DFT results

With DFT (LDA), we obtain for CaZrMn2Co2 [Imm2] (+2% biaxial strain in the (001) plane) a calculated band gap Eg of 0.00 eV.
Calculations on Al2Ga3InAs6 [P3m1, No. 156] with GW (G0W0@PBE) yield a calculated band gap Eg of 1.04 eV.
With DFT-PBE, we obtain for GeSi2O6 [C222, No. 21] a calculated band gap Eg of 4.47 eV.
With HSE06@PBE, we obtain for ordered Ga0.8Al0.2As [Cm, No. 8] (on the lattice of Ga4AlP5) a calculated band gap Eg of 1.88 eV. When Ga0.8Al0.2As (alloy, F-43m) is measured, the band gap is 1.7 eV (film, host layers of quantum well solar cell).
Calculations on rock-salt lead selenide [Fm-3m, No. 225] (-1.6% uniaxial strain along [110]) with DFT-PBEsol (remark: doubtful: the gap is so narrow that the bands may be crossed or inverted) yield a calculated band gap Eg of 0.03 eV. Experiment gives unstrained PbSe (Fm-3m) a band gap of 0.27 eV (powder, diffuse reflectance).
With HSE06@PBE, we obtain for ordered PbZr0.5Hf0.5O3 [P4mm, No. 99] a calculated band gap Eg of 3.23 eV.
Calculations on ordered SnS1.25Se0.75 [Cm, No. 8] (at 1 GPa) with PBE+D3(BJ) yield a calculated band gap Eg of 0.56 eV. In experiments on SnS1.25Se0.75 (alloy, P-3m1) at ambient pressure, the optical gap is 1.71 eV (300 K, piezoreflectance).
Calculations on ZrSi2N4 [P21/m, No. 11] with HSE06@PBE yield a calculated band gap Eg of 3.30 eV.
Calculations on ordered Sr0.5Ba0.5ZrO3 [P4/mmm, No. 123] with PBEsol+SOC yield a calculated band gap Eg of 3.17 eV.
Calculations on ordered Sc0.75Al0.25N [P4/mmm, No. 123] (+2.4% uniaxial strain along [110]) with HSEsol yield a calculated band gap Eg of 1.02 eV.
With HSE06@PBE, we obtain for HfS3 (hafnium trisulfide) [P21/m, No. 11] a calculated band gap Eg of 2.00 eV. In the lab, it shows a band gap of 2.45 eV (monoclinic P2_1/m, single crystal, UV-VIS absorption).
Calculations on ordered Al0.75Ga0.25Bi [P-43m, No. 215] (+1% biaxial strain in the (001) plane) with HSEsol yield a calculated band gap Eg of 0.23 eV.
Calculations on ZrPbSr2O6 [Fm-3m, No. 225] with HSE06@PBE yield a calculated band gap Eg of 4.38 eV.
With HSE06+D3(BJ), we obtain for LiSbSe2 [P3m1, No. 156] a calculated band gap Eg of 0.65 eV.
Calculations on Zr2N2O [C2/m] with HSE06@PBE yield a calculated band gap Eg of 3.12 eV.
Calculations on a free-standing 2D crystal of SnSb2Te4 with DFT (LDA) yield a calculated band gap Eg of 0.58 eV.